At the r2SCAN level, intermetallic YMn7Co16Al8 (Fm-3m) shows an atomic volume of 12.0 A^3/atom.
At the r2SCAN+rVV10 level, cubic perovskite RbPaO3 shows a density of 7.26 g/cm^3 and a cohesion energy of 6.64 eV per atom.
At the HSE06 level, Cd2OSe (I-42d) shows an atomic volume of 21.6 A^3/atom.
In experiments on Al2Se3 (Cc), the volume is 24.63 Å³/atom (diffraction). At the HSE06 level, Al2Se3 (Imm2) shows an atomic volume of 25.5 A^3/atom.
At the HSE06 level, intermetallic KIr4Al3Sn (P4/nmm) shows a calculated bandgap energy of 0.00 eV.
At the r2SCAN+rVV10 level, Nb2NSe2 (R-3m) shows a density of 7.03 g/cm^3, an E_hull (compound itself excluded from the hull) of 97 meV atom⁻¹, a cohesion energy of 5.82 eV per atom and a DOS(EF) of 0.58 per eV per atom.
At the HSE06 level, Ag8C31N24S (P1) shows a calculated bandgap energy of 2.72 eV.
At the r2SCAN+rVV10 level, RbCuZnTe2 (rubidium copper zinc telluride) (I-4m2) shows a density of 5.65 g/cm^3, an E_hull (compound itself excluded from the hull) of 21 meV atom⁻¹ and a cohesion energy of 2.97 eV per atom.
According to HSE06, Bi5HgO5(NO3)4F3 (P1) has a calculated bandgap energy of 3.51 eV.
At the r2SCAN level, the (100) surface plane of CrTiN2 (chromium titanium nitride) (I41/amd) shows an E_surf of 1.42 J/m^2.
At the r2SCAN+rVV10 level, CsTh3N4 (cesium thorium nitride) (R-3m) shows a net magnetic moment μ of 0.00 Bohr magnetons per atom.
According to r2SCAN, intermetallic La2Pd2Bi (P4/mbm) has a bulk modulus K of 76 GPa.